Computed values

Al2Ga4P3As3 in P1, uniaxially strained by -2% along [010] by PBEsol -> cell volume per atom 21.2 Å³/atom
tetragonal spinel lithium zinc niobate by PBE -> mass per unit volume 4.759 g/cm³, mean NN distance 1.934 Å, lattice parameter a 6.094 Å, unit-cell edge length c 8.616 Å, average distance from the Zn site to its 6 nearest neighbors 2.131 Å; vs experiment: a = 6.082 Å (tetragonally distorted spinel)
intermetallic Ag3In in Cmmm by LDA (remark: doubtful) -> mean carrier speed at the Fermi energy 11.72 10⁵ m/s
zinc-blende ZnTe by PBEsol+D3(BJ) -> cell volume per atom 27.8 Å³/atom; vs experiment: volume 28.08 Å³/atom (diffraction)
ordered MoS0.5Se1.5 in P3m1 by PBE+D3(BJ) -> theoretical bandgap 0.66 eV
dicesium trisulfide in Cmc2_1, biaxially strained by +1% in the (010) plane by HSE06 -> theoretical smallest direct gap 2.444 eV
YScIn2N4 in P2/m by LDA -> theoretical bandgap 1.82 eV
CrW2CN2 in Amm2 by LDA -> cell volume per atom 9.3 Å³/atom